Simulation summary

* monoclinic VMgBaF₆ (C2/c): r²SCAN+U net magnetic moment μ 0.0 μB/atom
* rhombohedral MoAlO₃ (R-3): HSE06 calculated minimum vertical gap between the valence and conduction bands 2.89 eV
* hexagonal NiHfAs₂ (P-6m2): r²SCAN+rVV10 density 9.61 g/cm³, formation energy with respect to competing phases 40 meV/atom, cohesion energy 5.16 eV atom⁻¹, density of states at the Fermi level 0.42 per eV per atom
* orthorhombic SiNF (Pca2₁): HSE06 calculated bandgap 7.2 eV
* orthorhombic Pd₂FeGe₃ (Pnma): r2SCAN V/N 15 A^3/atom
* FeIn2GaAlO6N (P63mc): r²SCAN+U density 6.01 g/cm³, formation energy with respect to competing phases 68 meV/atom
* MgSO4·5H2O (P-1), (011) surface: r²SCAN+rVV10 IP 7.1 eV
* Mn2HfAl (Fm-3m): r2SCAN maximum local magnetic moment 3.16 Bohr magnetons, magnetization 1.01 T, absolute value of the spin polarization at E_F 39 %, FM stabilisation energy against the most favourable competing order 34 meV per magnetic atom
* monoclinic Fe₃O₄ (P2/m): r²SCAN+U formation energy per atom -1.6 eV atom⁻¹; vs observed: Fe3O4 (magnetite, Fd-3m): formation enthalpy = -1120.9 kJ/mol (298.15 K)
* monoclinic In₃YO₆ (P2/c): r2SCAN V/N 14 A^3/atom
* tetragonal VBrF₂ (I4₁/amd): r²SCAN+U density 3.46 g/cm³, formation energy with respect to competing phases 5 meV/atom
* triclinic SnInBSe₅ (P-1): r²SCAN+rVV10 V/N 24 A^3/atom
* monoclinic CdMgGe₂As₂P₂ (C2), light: sun, lifetime: 1, gap: HSE06, bands: semilocal: AMSET (on r²SCAN's bands) μ_e in the photovoltaic cell 1838.8 cm²/(V s), hole mobility in the cell 241.6 cm²/(V s)
* monoclinic In₃O₄ (C2/m): r2SCAN calculated bandgap 1.3 eV
* Mn2Si (F-43m): r2SCAN density 5.04 g/cm³, formation energy with respect to competing phases 297 meV/atom, cohesion energy 3.75 eV atom⁻¹, density of states at the Fermi level 0.56 per eV per atom; vs observed: Mn2Si (phase not stated): density = 6.2 g/cm³ (288 K)
* rhombohedral Pb₂PdSe(0001) surface (R-3m): r²SCAN+rVV10 E_surf 0.5 J/m2
* Cu3Au-type Pd₃Mn: r2SCAN formation energy per atom -0.4 eV atom⁻¹
* tetragonal Ga₂Ta₅P (I4/mcm): r2SCAN calculated bandgap 0.0 eV
* Sc2Mn3Co (P63/mmc), (10-12) surface, no spin: PBEsol WF 3.6 eV
* trigonal TaTi₁₅N₁₆S₈(0001) surface (P3m1): r2SCAN E_surf 0.8 J/m2
* tetragonal ZnSr₂SiS₅ (P4/nmm): r2SCAN density 2.97 g/cm³, formation energy with respect to competing phases 224 meV/atom, cohesion energy 4.13 eV atom⁻¹
* tetragonal MgAg₂SiS₄ (I-42m): r2SCAN modulus of elasticity in shear 18 GPa, tensile modulus 49 GPa
* orthorhombic Cr₂Ti₄Ge₅ (Ibam): r2SCAN density 6.57 g/cm³, formation energy with respect to competing phases -9 meV/atom, cohesion energy 4.59 eV atom⁻¹, density of states at the Fermi level 0.59 per eV per atom
* tetragonal SrB₄O₇ (P4₁2₁2): QSGW with the vertex QP energy gap at the vertex-corrected QSGW level 12.04 eV, minimum vertical gap E_g,dir at the vertex-corrected QSGW level 12.39 eV; vs observed: SrB4O7 (orthorhombic Pmn21): optical gap = 10.33 eV (optical absorption edge)